When InOCl [Pmmn] is calculated with HSEsol, the magnetic moment per atom is 0.00 μB/atom. When Na2CoS2 [P4_2/nmc, #137] is calculated with r2SCAN+rVV10, the ρ is 2.78 g cm⁻³ and the cohesion energy is 3.42 eV atom⁻¹. We ran DFT-r2SCAN on MgNi(CO3)2 [R-3, #148] (remark: the magnetic order is undecided) and found that its magnetic moment per atom is 0.20 μB/atom. We ran r2SCANh on MnSb2O6 [P4_2/mnm, #136] and found that its formation energy from the elements is -1.71 eV atom⁻¹. We ran HSE06+D3 on Ni(NH3)2I2 [Imm2] and found that its calculated bandgap is 2.97 eV. When PNH3Br3 [P-1] is calculated with r2SCAN+D4, the magnetic moment per atom is 0.00 μB/atom. We ran r2SCAN+rVV10 on CoIrSe2Br4 [Fdd2, #43] and found that its calculated smallest valence-to-conduction band separation at the same k-point is 0.80 eV. When FeNiSi2 [P2_1, #4] is calculated with DFT-r2SCAN, the maximum on-site magnetic moment is 0.85 Bohr magnetons, the magnetization is 0.00 T and the spin polarization ratio at the Fermi energy (absolute value) is 0.0 %. When CuFeF6 [P4_2/n, #86] is calculated with r2SCAN+U, the magnetic moment per atom is 0.38 μB/atom. When B2 HfNi [Pm-3m, #221] is calculated with DFT-PBE, the formation energy from the elements is -0.42 eV atom⁻¹. When HfNi (Cmcm) is measured, the formation enthalpy is -96.6 kJ/mol, or -0.5006 eV/atom (298 K, direct synthesis calorimetry). We ran r2SCAN+U on LiNi4O4F [P4/nmm, #129] and found that its formation energy from the elements is -1.60 eV atom⁻¹. When MnScZrF9 [P3m1, #156] is calculated with DFT-PBEsol, the atomic volume is 17.0 Å3/atom. We ran DFT-r2SCAN on BaPbCu2O4 [I4mm] and found that its current spin polarization along the optimal direction is 29 %, its largest altermagnetic band splitting is 0.31 eV, its mean altermagnetic band splitting is 0.076 eV and its stabilization energy of the best altermagnetic state over the best non-altermagnetic state is 0.4 meV per magnetic atom. When SrNpO4 [R-3m, #166] is calculated with DFT-PBE, the ρ is 7.77 g cm⁻³, the decomposition energy ΔE_d (compound minus competing phases) is 11 meV atom⁻¹, the cohesion energy is 6.11 eV atom⁻¹ and the density of states at the Fermi level is 0.88 per eV per atom. We ran r2SCAN+rVV10 on NaBe2(BO3)F2 [R32, #155] and found that its ρ is 2.70 g cm⁻³, its decomposition energy ΔE_d (compound minus competing phases) is 18 meV atom⁻¹ and its cohesion energy is 5.84 eV atom⁻¹. We ran r2SCAN+rVV10 on LuWN3 [C2/c] and found that its ρ is 9.60 g cm⁻³, its decomposition energy ΔE_d (compound minus competing phases) is 25 meV atom⁻¹ and its cohesion energy is 6.68 eV atom⁻¹.